{"compound": "β-germanium(IV) nitride", "space_group": "P6₃/m, no. 176", "system": "relaxed from P63/m", "method": "PBEsol", "lowest optical phonon at the zone centre (negative if imaginary) [cm⁻¹]": 104.9, "mean electronic relative permittivity": 5.183}
{"compound": "cubic STO", "system": "+2.4% biaxial strain parallel to (110)", "method": "PBEsol", "lowest optical phonon at the zone centre (negative if imaginary) [cm⁻¹]": -199.5}
{"compound": "LaPtSb", "space_group": "P6̄m2, no. 187", "method": "PET-MAD-S 1.6 (machine-learned potential)", "lowest optical phonon at the zone centre (negative if imaginary) [cm⁻¹]": 34.68}
{"compound": "MgIr₂Si", "space_group": "Fm3̄m, no. 225", "method": "vdW-DF-cx", "lowest optical phonon at the zone centre (negative if imaginary) [cm⁻¹]": 156.2}
{"compound": "HfGeO4", "space_group": "Cmmm", "system": "-2.4% biaxial strain in the (010) plane, other dimensions held", "method": "PBEsol", "lowest optical phonon at the zone centre (negative if imaginary) [cm⁻¹]": 67.10, "mean electronic relative permittivity": 4.542, "long-wavelength refractive index (mean over directions)": 2.131}
{"compound": "K₃ClI₂", "space_group": "P3̄m1, no. 164", "system": "+2.4% biaxial strain parallel to (112̄0)", "method": "r2SCAN", "lowest optical phonon at the zone centre (negative if imaginary) [cm⁻¹]": 40.19, "mean electronic relative permittivity": 2.572, "long-wavelength refractive index (mean over directions)": 1.604}
{"compound": "marcasite-type RuSb2", "space_group": "Pnnm", "system": "+2.4% biaxial strain in the (001) plane", "method": "vdW-DF-C09", "lowest optical phonon at the zone centre (negative if imaginary) [cm⁻¹]": 86.60}
{"compound": "zinc-blende aluminium phosphide", "system": "+2.4% biaxial strain parallel to (110)", "method": "PBE", "lowest optical phonon at the zone centre (negative if imaginary) [cm⁻¹]": 402.1}
{"compound": "HfSnSe₄", "system": "two-dimensional (2D) nanosheet", "method": "r2SCAN", "lowest optical phonon at the zone centre (negative if imaginary) [cm⁻¹]": 36.38}
{"compound": "Pb3ZrTi2O9", "space_group": "Pmm2", "method": "PBEsol", "lowest optical phonon at the zone centre (negative if imaginary) [cm⁻¹]": 42.40, "mean electronic relative permittivity": 6.622, "long-wavelength refractive index (mean over directions)": 2.573}
{"compound": "InF₃ (indium(III) fluoride)", "space_group": "P3̄m1, no. 164", "system": "at p = 12 GPa", "method": "PBEsol", "lowest optical phonon at the zone centre (negative if imaginary) [cm⁻¹]": 151.4}
{"compound": "TiSiO₄ (titanium orthosilicate)", "space_group": "P321, no. 150", "method": "MACE-MPA-0 (machine-learned potential)", "lowest optical phonon at the zone centre (negative if imaginary) [cm⁻¹]": -48.24}
{"compound": "cinnabar-type mercuric selenide", "system": "+1.5% biaxial strain parallel to (101̄0)", "method": "PBEsol", "lowest optical phonon at the zone centre (negative if imaginary) [cm⁻¹]": 23.88}
{"compound": "TeMoO₆", "space_group": "P4mm, no. 99", "method": "PBE", "remark": "doubtful", "lowest optical phonon at the zone centre (negative if imaginary) [cm⁻¹]": -102.7}
{"compound": "Mg4PI5", "space_group": "P-62m", "method": "optB88-vdW", "lowest optical phonon at the zone centre (negative if imaginary) [cm⁻¹]": -124.3}
{"compound": "AgNa3O2", "space_group": "R-3m", "method": "PBEsol", "lowest optical phonon at the zone centre (negative if imaginary) [cm⁻¹]": -71.90, "mean electronic relative permittivity": 3.656, "long-wavelength refractive index (mean over directions)": 1.912}
{"compound": "BiSbTe3", "system": "sheet", "method": "vdW-DF-cx", "lowest optical phonon at the zone centre (negative if imaginary) [cm⁻¹]": 43.48}
{"compound": "ZrPdGe₂", "space_group": "Pmc2₁, no. 26", "method": "PET-OMat-S (machine-learned potential)", "lowest optical phonon at the zone centre (negative if imaginary) [cm⁻¹]": 50.24}
{"compound": "InGaP₂", "space_group": "P4̄m2, no. 115", "system": "using the InGaAs₂ cell parameters", "method": "PBE", "lowest optical phonon at the zone centre (negative if imaginary) [cm⁻¹]": 83.14}
{"compound": "MnZnO₂", "space_group": "I4₁/amd, no. 141", "method": "MACE-MPA-0 (machine-learned potential)", "lowest optical phonon at the zone centre (negative if imaginary) [cm⁻¹]": 131.0}
{"compound": "cubic barium fluoride", "method": "PW91", "lowest optical phonon at the zone centre (negative if imaginary) [cm⁻¹]": 170.9}
{"compound": "β-quartz germania", "method": "r2SCAN", "lowest optical phonon at the zone centre (negative if imaginary) [cm⁻¹]": -112.5, "mean electronic relative permittivity": 2.602, "observed": "GeO2 (P42/mnm): electronic permittivity 4.1 (in the basal plane)"}
{"compound": "Ag₂AuBi", "space_group": "F4̄3m, no. 216", "method": "PBE", "lowest optical phonon at the zone centre (negative if imaginary) [cm⁻¹]": 37.33}
{"compound": "SnSe2", "system": "sheet", "method": "SevenNet-0+D3(BJ) (machine-learned potential)", "lowest optical phonon at the zone centre (negative if imaginary) [cm⁻¹]": 108.5}